First-principles data

We ran PBEsol+DMFT at 600 K, paramagnetic on Al1 Cr1 O3 in C2/m, No. 12 (double counting: following, kelvin: 600) and found that its gap of the paramagnet by DMFT is 2.5 eV, its paramagnet's largest lasting local moment along one axis by DMFT is 2.9 μB and its largest instantaneous local moment along one axis by DMFT is 3.08 μB.

We ran r2SCAN+rVV10 on I3 Li1 V1 in R3c, No. 161 and found that its volume is 29.3 Å³/atom.

When D023 MnPd3 in I4/mmm is calculated with GGA-PBE, the density is 10.30 g/cm³, the energy above competing phases is -21 meV/atom, the cohesive energy is 3.98 eV/atom and the states at Fermi level is 0.91 per eV per atom.

We ran optB86b-vdW on Cl2 Sn1 in P3, No. 143 and found that its volume is 25.4 Å³/atom. In the lab, Cl2 Sn1 (Pnma) shows a volume of 26.49 Å³/atom (diffraction).

When Cd4 Mg1 Se4 Te1 in I-4, No. 82 is calculated with r²SCAN, the density is 5.18 g/cm³ and the energy above competing phases is 10 meV/atom.

When trigonal Y₂O₂S is calculated with DD-RSH-CAM with spin-orbit coupling, the calculated excess of the least direct gap over the band gap by DD-RSH-CAM is 0.18 eV.

When Ge1 Nb1 Ru1 in Pnma, No. 62 is calculated with r²SCAN, the net magnetic moment is 0.00 μB/atom.

When Cu3Au-type MnNi₃ is calculated with GGA-PBE, the volume is 11.3 Å³/atom. When it is measured, the volume is 11.60 Å³/atom (diffraction).

We ran HSE on Se3 Sn1 Tl4 in I4/mcm, No. 140 and found that its calculated band gap is 0.00 eV.

We ran HSE06+D3 on CsOsTeO6 in P4122 and found that its calculated least direct gap is 1.97 eV and its density is 7.03 g/cm³.

When La1 Mg2 Sr1 in Fm-3m, No. 225 is calculated with GGA-PBE, the shear modulus is 17 GPa and the Young's modulus is 41 GPa.

When Y4Zr3O12 in P-1 is calculated with r²SCAN, the density is 5.41 g/cm³, the energy above competing phases is -13 meV/atom and the cohesive energy is 7.40 eV/atom.

We ran r²SCAN on Ce1 F1 O1 in P4/nmm, No. 129 and found that its formation energy is -4.05 eV/atom.

When B4 Ta1 Zr1 in P6/mmm, No. 191 is calculated with r²SCAN, the density is 9.05 g/cm³, the cohesive energy is 7.29 eV/atom and the states at Fermi level is 0.21 per eV per atom.

We ran r²SCAN on Ca3 Na4 O9 Pb2 in C2/m, No. 12 and found that its net magnetic moment is 0.00 μB/atom.

We ran GGA-PBE on Al1 Mg1 Sc1 in P-62m, No. 189 and found that its formation energy is -0.22 eV/atom.